Calculated properties

Calculations on SnSi5C6 (space group P3m1) (-1.5% biaxial strain in the (0001) plane) with DFT-PBE yield a lattice parameter along the a axis of 3.130 angstrom, a cell length c of 15.72 angstrom, a density of 4.123 g/cc, an average nearest-neighbor distance ⟨dNN⟩ of 1.901 angstrom, a distance from carbon to the closest atom in its first coordination shell of 1.844 angstrom and a first-shell C bond distance (max.) of 2.048 angstrom.

Calculations on a 2D form of ordered Bi2Se0.5Te2.5 (uniaxially strained by +2% along a shortest lattice vector) with DFT-PBE yield a lattice parameter along the a axis of 4.466 angstrom, a length of lattice vector b of 7.546 angstrom, an average nearest-neighbor distance ⟨dNN⟩ of 3.055 angstrom, a separation of the outermost nuclei along the surface normal of 7.582 angstrom, a distance from selenium to the closest atom in its first coordination shell of 2.864 angstrom and a first-shell Se bond distance (max.) of 2.931 angstrom.

With DFT-PBEsol, we obtain for LuPd3 (space group Pm-3m) a lattice parameter along the a axis of 4.023 angstrom, a density of 12.61 g/cc and an average nearest-neighbor distance ⟨dNN⟩ of 2.845 angstrom. When it is measured, a = 4.036 Å (diffraction).

With DFT-PBE, we obtain for Be3ZnO4 (space group Amm2) a lattice parameter along the a axis of 2.799 angstrom, a length of lattice vector b of 6.794 angstrom, a cell length c of 7.273 angstrom, a density of 3.756 g/cc, an average nearest-neighbor distance ⟨dNN⟩ of 1.669 angstrom and a distance from zinc to the closest atom in its first coordination shell of 1.897 angstrom.

With DFT-PBEsol, we obtain for zircon-type ScPO4 (under uniaxial strain of -1.5% in the [110] direction) a lattice parameter along the a axis of 6.565 angstrom, a cell length c of 5.798 angstrom, a density of 3.720 g/cc, an average nearest-neighbor distance ⟨dNN⟩ of 1.644 angstrom, a distance from scandium to the closest atom in its first coordination shell of 2.144 angstrom and a first-shell Sc bond distance (max.) of 2.254 angstrom. As measured, unstrained ScPO4 (tetragonal, I41/amd) has a = 6.578, c = 5.796 Å and a density of 3.7 g/cm³.

With DFT-r2SCAN, we obtain for perovskite NaZnF3 (+3% equibiaxial strain in (001)) a lattice parameter along the a axis of 5.761 angstrom, a length of lattice vector b of 7.937 angstrom, a cell length c of 5.192 angstrom, a density of 4.067 g/cc, an average nearest-neighbor distance ⟨dNN⟩ of 2.081 angstrom and a distance from sodium to the closest atom in its first coordination shell of 2.263 angstrom. In experiments on NaZnF3 (Pnma), a = 5.579, b = 7.765, c = 5.409 Å (293 K, diffraction, on the paper's own axes).

Calculations on Pb2ZrMnO6 (space group P4mm) with PBE+U yield a lattice parameter along the a axis of 5.640 angstrom and a cell length c of 4.264 angstrom.

With DFT-PBE, we obtain for Yb (space group Im-3m) (remark: doubtful) a lattice parameter along the a axis of 4.064 angstrom, a density of 8.560 g/cc, an average nearest-neighbor distance ⟨dNN⟩ of 3.520 angstrom and a shortest interatomic distance involving Yb of 3.520 angstrom. Experiment gives Yb (α) a density of 6.98 g/cm³ (293 K).

Calculations on Y2C3 (space group I-43d) (under uniaxial strain of -1% in the [111] direction) with DFT-PBEsol yield a lattice parameter along the a axis of 8.141 angstrom, a density of 5.266 g/cc, an average nearest-neighbor distance ⟨dNN⟩ of 1.795 angstrom, a distance from carbon to the closest atom in its first coordination shell of 1.339 angstrom, a first-shell C bond distance (max.) of 1.339 angstrom and a mean lateral strain ε_lat of 0.395 %. Experiment gives Y2C3 (Pu2C3 type, I-43d) a density of 5.09 g/cm³ (X-ray density; prepared at 70 kbar, 1300 C, X-ray diffraction). Experiment gives unstrained Y2C3 (body-centred cubic, I-43d) a = 8.227 Å.

With DFT-PBE, we obtain for Nb3TaCN2 (space group I4mm) (P = 6 GPa) a lattice parameter along the a axis of 4.391 angstrom, a cell length c of 8.679 angstrom, a density of 9.917 g/cc, an average nearest-neighbor distance ⟨dNN⟩ of 2.141 angstrom and an average nearest-neighbor distance at the 5-coordinate Ta site of 2.178 angstrom.

With PBE+D3(BJ), we obtain for HfZrNbS6 (space group P3m1) a lattice parameter along the a axis of 3.520 angstrom, a cell length c of 17.17 angstrom, a density of 5.002 g/cc, an average nearest-neighbor distance ⟨dNN⟩ of 2.520 angstrom, a distance from hafnium to the closest atom in its first coordination shell of 2.519 angstrom and a first-shell Hf bond distance (max.) of 2.521 angstrom.

Calculations on ferroelectric orthorhombic ZrO2 (under uniaxial strain of +1.5% in the [010] direction) with DFT-PBE yield a lattice parameter along the a axis of 5.301 angstrom, a length of lattice vector b of 5.179 angstrom, a cell length c of 5.111 angstrom, a density of 5.832 g/cc, an average nearest-neighbor distance ⟨dNN⟩ of 2.089 angstrom and a distance from zirconium to the closest atom in its first coordination shell of 2.060 angstrom. Experimentally, ZrO2 (Pca21) has a = 5.26, b = 5.068, c = 5.077 Å (diffraction, on the paper's own axes). Experimentally, unstrained ZrO2 (phase not stated) has a density of 5850 kg/m³, or 5.85 g/cm³.

With DFT-PBE, we obtain for cubic TiS2 a lattice parameter along the a axis of 9.820 angstrom, a density of 3.142 g/cc, an average nearest-neighbor distance ⟨dNN⟩ of 2.434 angstrom, a distance from sulfur to the closest atom in its first coordination shell of 2.434 angstrom and a first-shell S bond distance (max.) of 2.434 angstrom. In the lab, TiS2 (hexagonal, P-3m1) shows a density of 3.22 g/cm³.

With DFT-r2SCAN, we obtain for Ge7Se6Te (space group C2/m) a lattice parameter along the a axis of 17.52 angstrom, a length of lattice vector b of 4.012 angstrom, a cell length c of 9.810 angstrom, a density of 5.765 g/cc, an average nearest-neighbor distance ⟨dNN⟩ of 2.764 angstrom and a β (conventional cell) of 112.0 deg.

With DFT-PBE, we obtain for BaSnO2 (space group P4mm) (-1.5% equibiaxial strain in (001)) (remark: doubtful) a lattice parameter along the a axis of 4.209 angstrom and a cell length c of 4.420 angstrom.

Calculations on Er2EuRu2Ga3 (space group Cmcm) with PBE+U yield a lattice parameter along the a axis of 4.454 angstrom, a length of lattice vector b of 10.28 angstrom and a cell length c of 14.73 angstrom.

Calculations on VMoN2 (space group P3m1) with DFT-r2SCAN yield a lattice parameter along the a axis of 2.801 angstrom, a cell length c of 10.98 angstrom, a density of 7.787 g/cc and an average nearest-neighbor distance ⟨dNN⟩ of 2.100 angstrom.

Calculations on HgZnSSe (space group R3m) (P = 4 GPa) with DFT-PBE yield a lattice parameter along the a axis of 3.998 angstrom, a cell length c of 20.34 angstrom, a density of 6.669 g/cc, an average nearest-neighbor distance ⟨dNN⟩ of 2.427 angstrom, a distance from zinc to the closest atom in its first coordination shell of 2.393 angstrom and a first-shell Zn bond distance (max.) of 2.420 angstrom.

With DFT-r2SCAN, we obtain for LaLuY2O6 (space group Pm) (under uniaxial strain of -3% in the [010] direction) a lattice parameter along the a axis of 5.900 angstrom, a length of lattice vector b of 3.562 angstrom, a cell length c of 6.692 angstrom, a density of 6.946 g/cc, an average nearest-neighbor distance ⟨dNN⟩ of 2.264 angstrom and a distance from oxygen to the closest atom in its first coordination shell of 2.161 angstrom.

With DFT-PBEsol, we obtain for ordered Si1.5Ge0.5C (space group I-4m2) a lattice parameter along the a axis of 3.253 angstrom, a cell length c of 14.84 angstrom, a density of 3.826 g/cc, an average nearest-neighbor distance ⟨dNN⟩ of 1.986 angstrom, a distance from silicon to the closest atom in its first coordination shell of 1.916 angstrom and a first-shell Si bond distance (max.) of 1.931 angstrom.

Calculations on CuLi2F3 (space group Immm) (P = 4.5 GPa) with DFT-PBEsol yield a lattice parameter along the a axis of 2.838 angstrom, a length of lattice vector b of 4.046 angstrom, a cell length c of 9.264 angstrom, a density of 4.197 g/cc, an average nearest-neighbor distance ⟨dNN⟩ of 1.940 angstrom and an average nearest-neighbor distance at the 8-coordinate Cu site of 2.356 angstrom.

Calculations on Pb2LaTaO6 (space group Pmm2) (at 1.5 GPa) with DFT-PBE yield a lattice parameter along the a axis of 3.988 angstrom, a length of lattice vector b of 8.029 angstrom, a cell length c of 5.487 angstrom, a density of 7.847 g/cc, an average nearest-neighbor distance ⟨dNN⟩ of 2.095 angstrom and an average nearest-neighbor distance at the 5-coordinate La site of 2.324 angstrom.

Calculations on ordered W0.5Mo0.5O3 (space group P4mm) (+1% equibiaxial strain in (001)) with DFT-PBEsol yield a lattice parameter along the a axis of 5.337 angstrom, a cell length c of 3.952 angstrom, a density of 5.544 g/cc, an average nearest-neighbor distance ⟨dNN⟩ of 1.815 angstrom, a first-shell Mo bond distance (max.) of 1.902 angstrom and a perpendicular strain ε⊥ along the (001) normal of -0.864 %.

Calculations on InAl5As6 (space group P3m1) with DFT-PBEsol yield a lattice parameter along the a axis of 4.064 angstrom, a cell length c of 19.92 angstrom, a density of 4.075 g/cc, an average nearest-neighbor distance ⟨dNN⟩ of 2.468 angstrom, a distance from indium to the closest atom in its first coordination shell of 2.563 angstrom and a first-shell In bond distance (max.) of 2.626 angstrom.

Calculations on Cu4In3Sn (space group Pmm2) with DFT-r2SCAN yield a lattice parameter along the a axis of 3.510 angstrom, a length of lattice vector b of 4.102 angstrom, a cell length c of 9.810 angstrom, a density of 8.434 g/cc, an average nearest-neighbor distance ⟨dNN⟩ of 2.622 angstrom and a distance from tin to the closest atom in its first coordination shell of 2.724 angstrom.

Calculations on WSeTe (space group P63mc) (-0.75% biaxial strain in the (0001) plane) with PBE+D3(BJ) yield a lattice parameter along the a axis of 3.362 angstrom, a cell length c of 13.28 angstrom, a density of 9.977 g/cc, an average nearest-neighbor distance ⟨dNN⟩ of 2.598 angstrom, a distance from tellurium to the closest atom in its first coordination shell of 2.714 angstrom and a first-shell Te bond distance (max.) of 2.714 angstrom.

Calculations on Ba2ZrTiO6 (space group Fm-3m) with DFT-r2SCAN yield a lattice parameter along the a axis of 8.196 angstrom, a density of 6.151 g/cc, an average nearest-neighbor distance ⟨dNN⟩ of 2.183 angstrom, a distance from zirconium to the closest atom in its first coordination shell of 2.108 angstrom and a first-shell Zr bond distance (max.) of 2.108 angstrom.

Calculations on In2GaAlO6 (space group R3) (+3% equibiaxial strain in (0001)) with DFT-PBEsol yield a lattice parameter along the a axis of 5.325 angstrom, a cell length c of 13.69 angstrom, a density of 6.257 g/cc, an average nearest-neighbor distance ⟨dNN⟩ of 1.996 angstrom, a distance from gallium to the closest atom in its first coordination shell of 1.990 angstrom and a first-shell Ga bond distance (max.) of 2.107 angstrom.

With DFT-PBE, we obtain for SnO2 (space group P6_222) (P = 6 GPa) a lattice parameter along the a axis of 5.262 angstrom, a cell length c of 7.307 angstrom, a density of 4.284 g/cc, an average nearest-neighbor distance ⟨dNN⟩ of 1.936 angstrom and a shortest interatomic distance involving Sn of 1.936 angstrom. In the lab, SnO2 (cassiterite, P42/mnm) at ambient pressure shows a density of 6.99 g/cm³ (pure material).

Calculations on In4P2AsSb (space group P-4m2) with DFT-PBEsol yield a lattice parameter along the a axis of 4.309 angstrom, a cell length c of 12.18 angstrom, a density of 5.271 g/cc, an average nearest-neighbor distance ⟨dNN⟩ of 2.610 angstrom, a distance from arsenic to the closest atom in its first coordination shell of 2.634 angstrom and a first-shell As bond distance (max.) of 2.634 angstrom.

Calculations on GeSi2N4 (space group R3m) with DFT-r2SCAN yield a lattice parameter along the a axis of 5.573 angstrom, a cell length c of 13.72 angstrom, a density of 4.988 g/cc, an average nearest-neighbor distance ⟨dNN⟩ of 1.843 angstrom, a distance from nitrogen to the closest atom in its first coordination shell of 1.791 angstrom and a first-shell N bond distance (max.) of 1.967 angstrom.

Calculations on FeCo4Ni (space group P3m1) (+1% equibiaxial strain in (0001)) with DFT-PBEsol yield a lattice parameter along the a axis of 2.490 angstrom, a cell length c of 12.00 angstrom, a density of 9.032 g/cc, an average nearest-neighbor distance ⟨dNN⟩ of 2.443 angstrom, a distance from cobalt to the closest atom in its first coordination shell of 2.428 angstrom and a first-shell Co bond distance (max.) of 2.516 angstrom.